Simulation summary

In1 Na1 Pb1 Pt1 (F-43m, #216), (110)-oriented surface, 4.9 Å thick film by GGA-PBE => DOS near E<sub>F</sub> (about ±0.2 eV) 0.403 states/eV per atom
Ag1 I1 O4 (I-42m, #121) by GGA-PBE => cell volume per atom 17.1 Å^3/atom [measured: Ag1 I1 O4 (I41/a): volume 14.51 Å³/atom (diffraction)]
Ge3 Ti5 (P6<sub>3</sub>/mcm, #193), Ge<sub>i</sub><sup>0</sup>, cell size N<sub>atoms</sub> = 32 by GGA-PBEsol => DOS near E<sub>F</sub> (about ±0.4 eV) 0.671 states/eV per atom
Co1 Rh1, film with its surfaces parallel to the (100) planes, ~8 Å thick ({0001} of the parent hexagonal lattice), outermost Co replaced by Ru by AM05 => E<sub>vac</sub> − E<sub>F</sub> 5.15 eV